{"compound": "RbBr₃", "space_group": "P4/mmm", "method": "r2SCAN+rVV10", "V/N [Å³/atom]": 46.7}
{"compound": "Cs2PdSn6", "space_group": "P-62m", "method": "r2SCAN+rVV10", "V/N [Å³/atom]": 36.1}
{"compound": "zircon-type ScAsO₄", "space_group": "I4₁/amd", "method": "r2SCAN+rVV10", "V/N [Å³/atom]": 11.4}
{"compound": "ZrGa2", "space_group": "Imma", "method": "DFT-r2SCAN", "V/N [Å³/atom]": 17.4, "experiment": "ZrGa2 (Cmmm): volume 17.69 Å³/atom (diffraction)"}
{"compound": "Ga₅In", "space_group": "I-4m2", "method": "DFT-r2SCAN", "V/N [Å³/atom]": 19.8}
{"compound": "BaHfS3", "space_group": "I4/mcm", "method": "r2SCAN+rVV10", "V/N [Å³/atom]": 24.3}
{"compound": "BiHgLi₆", "space_group": "R-3m", "method": "r2SCAN+rVV10", "V/N [Å³/atom]": 17.8}
{"compound": "GaSeCl", "space_group": "P3m1", "method": "HSE06+D3", "V/N [Å³/atom]": 25.3}
{"compound": "ZnBe₂Hf₂", "space_group": "Cmmm", "method": "DFT-r2SCAN", "V/N [Å³/atom]": 14.8}
{"compound": "C10H8", "space_group": "P21/c", "method": "r2SCAN+rVV10", "V/N [Å³/atom]": 9.1, "experiment": "volume 9.50 Å³/atom (80 K, diffraction)"}
{"compound": "PtPdRa₂", "space_group": "P-3m1", "method": "DFT-r2SCAN", "V/N [Å³/atom]": 32.8}
{"compound": "NaCa2AgSb2", "space_group": "Pmn21", "method": "DFT-HSE06", "V/N [Å³/atom]": 26.8}
{"compound": "BiK₂CsF₆", "space_group": "Pmmm", "method": "DFT-HSE06", "V/N [Å³/atom]": 19.7}
{"compound": "chalcopyrite AlCuTe₂", "method": "DFT-r2SCAN", "V/N [Å³/atom]": 27.4}
{"compound": "Tl₂GeF₆", "space_group": "Fm-3m", "method": "DFT-r2SCAN", "V/N [Å³/atom]": 17.2}
{"compound": "ilmenite-type ZnGeO₃", "space_group": "R-3", "method": "DFT-r2SCAN", "V/N [Å³/atom]": 9.9}
{"compound": "Ru₂Ca", "space_group": "Fd-3m", "method": "DFT-r2SCAN", "V/N [Å³/atom]": 17.9}
{"compound": "BaSiF₆", "space_group": "R-3m", "method": "DFT-r2SCAN", "V/N [Å³/atom]": 13.1, "experiment": "volume 13.08 Å³/atom (diffraction)"}
{"compound": "Ca3Pd4In4", "space_group": "I-43m", "method": "DFT-r2SCAN", "V/N [Å³/atom]": 24.2}
{"compound": "BiInSe2", "space_group": "P4/mmm", "method": "r2SCAN+rVV10", "V/N [Å³/atom]": 26.9}
{"compound": "ordered Sn₀.₅Ge₀.₅I₂", "space_group": "P2/m", "method": "vdW-DF-cx", "V/N [Å³/atom]": 37.4}
{"compound": "MgLi₂SiS₄", "space_group": "Pnma", "method": "DFT-r2SCAN", "V/N [Å³/atom]": 19.9}
{"compound": "ZrSiSe", "space_group": "P4/nmm", "method": "DFT-PBEsol", "V/N [Å³/atom]": 18.0, "experiment": "volume 18.30 Å³/atom (diffraction)"}
{"compound": "PtLiSb", "space_group": "P4₂/mmc", "method": "DFT-r2SCAN", "V/N [Å³/atom]": 19.6}